Simulation summary

| formula | symmetry | system | measured | functional | remark | result |
|---|---|---|---|---|---|---|
| Ca₂SnSb | Amm2, no. 38 | (010) in-plane biaxial strain of +2.4% | - | LDA | - | DOS near E_F (about ±0.2 eV) 0.604 states/eV per atom; average v_F 4.865 10⁵ m/s; mean in-plane stress σ_∥ (positive = tensile) 1.875 GPa |
| BiCoO2S | Pmm2 | - | - | PBEsol | not the ground state | DOS near E_F (about ±0.2 eV) 0.454 states/eV per atom; spin polarization near E_F -39.98 %; largest on-site spin moment 1.762 Bohr magnetons |
| Hf2TaC3 | Immm | - | - | PBEsol | - | DOS near E_F (about ±0.2 eV) 0.227 states/eV per atom; direction-averaged Drude plasma frequency 5.690 eV; mean ρ_0 × λ over crystal directions 12.04 10⁻¹⁶ Ω m² |
| NbCrN₂ | P3m1, no. 156 | - | - | PBEsol | - | DOS near E_F (about ±0.2 eV) 0.525 states/eV per atom; average v_F 3.360 10⁵ m/s; spin polarization near E_F -13.29 %; largest on-site spin moment 1.405 Bohr magnetons |
| Hf₅CN₄ | R-3m, no. 166 | uniaxial strain ∥ [0001]: +2% | - | PBE | - | DOS near E_F (about ±0.2 eV) 0.278 states/eV per atom |
| Ta2IrCo5 | Amm2 | - | - | PBEsol | - | DOS near E_F (about ±0.2 eV) 0.882 states/eV per atom; Hill-averaged shear modulus G_H 139.3 GPa; modulus of elasticity (Hill average) 359.8 GPa; ν (Hill average) 0.291; longitudinal sound velocity v_l (polycrystalline) 5.713 km/s; transverse acoustic velocity v_T in polycrystalline form 3.101 km/s |
| WTaSe₄ | P-6m2, no. 187 | - | - | rev-vdW-DF2 | - | DOS near E_F (about ±0.2 eV) 0.436 states/eV per atom |
| hexagonal WC | P-6m2 | -2% biaxial strain in the (0001) plane | - | PBEsol+SOC | - | DOS near E_F (about ±0.2 eV) 0.141 states/eV per atom |
| TiWN₂ | R-3m, no. 166 | at p = 6 GPa | - | PBEsol | - | DOS near E_F (about ±0.2 eV) 0.503 states/eV per atom; average v_F 6.238 10⁵ m/s |
| PtAuSn₈ | C222, no. 21 | +2.4% biaxial strain parallel to (010), zero out-of-plane strain | - | PBE | doubtful | DOS near E_F (about ±0.2 eV) 0.457 states/eV per atom |
| Co₂Pd₄Ge₂Si | Pm, no. 6 | - | - | PBE | - | DOS near E_F (about ±0.2 eV) 0.588 states/eV per atom; spin polarization near E_F -48.57 %; largest on-site spin moment 1.186 Bohr magnetons |
| SrSbP | P4/nmm, no. 129 | (001) in-plane biaxial strain of +1.6% | - | r2SCAN | doubtful: the k-mesh, or the interpolation on it, may be too coarse | DOS near E_F (about ±0.2 eV) 0.099 states/eV per atom |
| InAl₂NAs₂ | Imm2, no. 44 | - | - | PBE | doubtful | DOS near E_F (about ±0.2 eV) 0.047 states/eV per atom |
| BaTl2 | P6/mmm | - | - | PBE+D3 | - | DOS near E_F (about ±0.2 eV) 0.813 states/eV per atom; average v_F 5.605 10⁵ m/s |
| TiIrPd₂Si₄ | Pm, no. 6 | +2% biaxial strain parallel to (001), zero out-of-plane strain | - | PBE | - | DOS near E_F (about ±0.2 eV) 0.303 states/eV per atom |
| BaHg2As2 | I4/mmm | +2.4% uniaxial strain along [110] | - | WC | - | DOS near E_F (about ±0.2 eV) 0.217 states/eV per atom; strain-induced change in total energy 2.032 meV per atom; longitudinal stress in uniaxial tension (+) or compression (−) 1.032 GPa |
| antimony | Fm-3m, no. 225 | - | - | PBEsol | - | DOS near E_F (about ±0.2 eV) 0.689 states/eV per atom; average v_F 14.00 10⁵ m/s |
| Li7Mg | P-6m2 | +0.8% biaxial strain in the (0001) plane | - | LDA | - | DOS near E_F (about ±0.2 eV) 0.488 states/eV per atom |
| WSiC₂ | R3m, no. 160 | - | - | optB88-vdW | - | DOS near E_F (about ±0.2 eV) 0.392 states/eV per atom; average v_F 3.395 10⁵ m/s |
| CeLaOs₄ | F-43m, no. 216 | - | - | LDA (VWN) | doubtful | DOS near E_F (about ±0.2 eV) 0.807 states/eV per atom |
| tetragonal tin monoxide | - | uniaxial strain ∥ [001]: +1.6% | - | LDA | - | DOS near E_F (about ±0.2 eV) 0.057 states/eV per atom; strain-induced change in total energy 0.382 meV per atom; longitudinal stress in uniaxial tension (+) or compression (−) 0.691 GPa |
| GeSb₂SeTe₃ | R3m, no. 160 | (0001) in-plane biaxial strain of -0.8% | - | PBE | doubtful | DOS near E_F (about ±0.2 eV) 0.243 states/eV per atom |
| NiAs-type nickel(II) sulfide | - | - | - | LDA | - | DOS near E_F (about ±0.2 eV) 0.598 states/eV per atom; average v_F 3.680 10⁵ m/s |
| iron(III) bromide | P6₃/mcm, no. 193 | lattice parameters set to FeCl₃ values | unstrained FeBr3 (R-3): ordered moment = 4.9 μB (single crystal, for Fe, 4.8 K, single-crystal neutron diffraction) | r2SCAN | - | DOS near E_F (about ±0.2 eV) 0.507 states/eV per atom; spin polarization near E_F 60.01 %; largest on-site spin moment 3.521 Bohr magnetons |
| CuMg | Pm-3m, no. 221 | - | - | AM05 | - | DOS near E_F (about ±0.2 eV) 0.291 states/eV per atom; average v_F 11.54 10⁵ m/s |
| platinum silicide | P6₃mc, no. 186 | - | - | r²SCAN+rVV10 | - | DOS near E_F (about ±0.2 eV) 0.304 states/eV per atom; average v_F 9.855 10⁵ m/s; structural energy difference relative to the Pnma form 314.9 meV per atom |
| YNi₂Si₂ | I4/mmm, no. 139 | - | - | r2SCAN | - | DOS near E_F (about ±0.2 eV) 0.572 states/eV per atom |
| W₄N₃ | I4/mmm, no. 139 | - | - | PBE | - | DOS near E_F (about ±0.2 eV) 0.690 states/eV per atom |
| BaHfCCl | R3m, no. 160 | - | - | PW91 | - | DOS near E_F (about ±0.2 eV) 0.365 states/eV per atom; average v_F 4.938 10⁵ m/s |
| FeNi₃B₄ | Pm, no. 6 | - | - | optB88-vdW | - | DOS near E_F (about ±0.2 eV) 0.419 states/eV per atom; spin polarization near E_F -6.51 %; largest on-site spin moment 0.554 Bohr magnetons |
| melonite (nickel ditelluride) | - | - | - | rev-vdW-DF2 | - | DOS near E_F (about ±0.2 eV) 0.559 states/eV per atom; average v_F 5.775 10⁵ m/s; direction-averaged Drude plasma frequency 5.202 eV; ħω_p,ab 5.288 eV; intraband plasma frequency ω_p (E ∥ c) 5.025 eV; mean ρ_0 × λ over crystal directions 12.55 10⁻¹⁶ Ω m² |
| PtTe2 | P-3m1 | - | - | r²SCAN+rVV10 | - | DOS near E_F (about ±0.2 eV) 0.380 states/eV per atom |